First-principles data

We ran PET-MAD-S 1.6 (machine-learned potential) on Mo₂VSc (space group #10) (remark: without LO-TO splitting) and found that its highest zone-center phonon frequency is 306 cm⁻¹.
We ran MACE-MPA-0 (machine-learned potential) on AgCuCl₂ (space group #115) (under 4 GPa) (remark: doubtful: it relaxed to a cell whose proportions differ from the given one's by over 8%; without LO-TO splitting) and found that its highest zone-center phonon frequency is 244 cm⁻¹.
When CoNi3GeSi3 (space group Pm) is calculated with GFN1-xTB (tight binding) (remark: doubtful: it relaxed to a cell whose proportions differ from the given one's by over 8%; without LO-TO splitting), the highest zone-center phonon frequency is 343 cm⁻¹.
When Al₄PAs₂Sb (space group #160) (+0.5% axial strain in the [0001] direction) is calculated with GFN1-xTB (tight binding) (remark: without LO-TO splitting), the highest zone-center phonon frequency is 410 cm⁻¹.
We ran PET-MAD-S 1.6 (machine-learned potential) on Sr3GeSe4 (space group Pm-3m) (remark: without LO-TO splitting) and found that its highest zone-center phonon frequency is 168 cm⁻¹.
We ran MEAM (force field) on hcp Y (space group P63/mmc) (+2.4% biaxial strain in the (0001) plane, other dimensions held) (remark: without LO-TO splitting) and found that its highest zone-center phonon frequency is 130 cm⁻¹.
When Ga₄P₂AsSb (space group #38) is calculated with PET-OMat-S (machine-learned potential) (remark: without LO-TO splitting), the highest zone-center phonon frequency is 325 cm⁻¹.
We ran DFT (PBEsol) on GeTe (space group #225) (in the unit cell of MnTe) (remark: doubtful; without LO-TO splitting) and found that its highest zone-center phonon frequency is 93 cm⁻¹. When unstrained GeTe (rhombohedral ferroelectric, R3m) is measured, the highest zone-centre phonon is 127 cm⁻¹ (Raman scattering).
When Al₂BiScO₆ (space group #164) is calculated with PET-OMat-S (machine-learned potential) (remark: without LO-TO splitting), the highest zone-center phonon frequency is 808 cm⁻¹.
We ran DFT (PBEsol) on ZrHfS₄ (space group #115) (remark: without LO-TO splitting) and found that its highest zone-center phonon frequency is 381 cm⁻¹.
When B20 CoSi (space group #198) is calculated with DFT (PBE) (remark: without LO-TO splitting), the highest zone-center phonon frequency is 424 cm⁻¹. In the lab, it shows a highest zone-centre phonon of 423.4 cm⁻¹ (B20 cubic, single crystal, 40 K, inelastic neutron scattering).
We ran rev-vdW-DF2 on CdTaSe₂ (space group #187) (remark: without LO-TO splitting) and found that its highest zone-center phonon frequency is 272 cm⁻¹.
We ran DFT (r2SCAN) on Si9Ge3N16 (space group P1) (remark: without LO-TO splitting) and found that its highest zone-center phonon frequency is 1033 cm⁻¹.
When Bi2O2Se (space group I4/mmm) (+4.5% uniaxial strain along [001], other dimensions held) is calculated with MACE-MPA-0+D3(BJ) (machine-learned potential) (remark: without LO-TO splitting), the highest zone-center phonon frequency is 426 cm⁻¹.
When Zn2SeS (space group P3m1) is calculated with r2SCAN+D3(BJ)-ATM (remark: without LO-TO splitting), the highest zone-center phonon frequency is 338 cm⁻¹.
We ran DFT (PBEsol) on Ag₂I₃ (space group #167) (remark: without LO-TO splitting) and found that its highest zone-center phonon frequency is 126 cm⁻¹.